## cubic O6 Sc1 Y3 in Ia-3, No. 206
Boltzmann equation in the hybrid HSE06 results
share of the lattice thermal conductivity that is tunnelling between modes at 300 K by the Boltzmann equation in HSE06: 9.84 %
ratio of the best direction's lattice thermal conductivity to the worst's at 300 K by the Boltzmann equation in HSE06: 1.00
lattice thermal conductivity in its worst direction at 300 K by the Boltzmann equation in HSE06: 8.34 W/(m K)
mean width of the phonons, as a share of their frequency, at 300 K by the Boltzmann equation in HSE06: 1.81 %
mean lattice thermal conductivity at 300 K by the Boltzmann equation in HSE06: 8.34 W/(m K)
mean lattice thermal conductivity in HSE06 at 300 K in grains of 20 nm: 3.05 W/(m K)

## hexagonal yttrium indium oxide in P6₃cm, No. 185
G₀W₀@r2SCAN results
electrons' onset of fast impact ionisation by G0W0: 9.93 eV
calculated band gap by G0W0, as the ionisation rates use it: 4.03 eV
holes' onset of fast impact ionisation by G0W0: 12.0 eV
lifetime of electrons 15 eV above the conduction bottom by G0W0: 1.57 fs
experiment: band gap = 3.8 eV (powder, diffuse reflectance edge)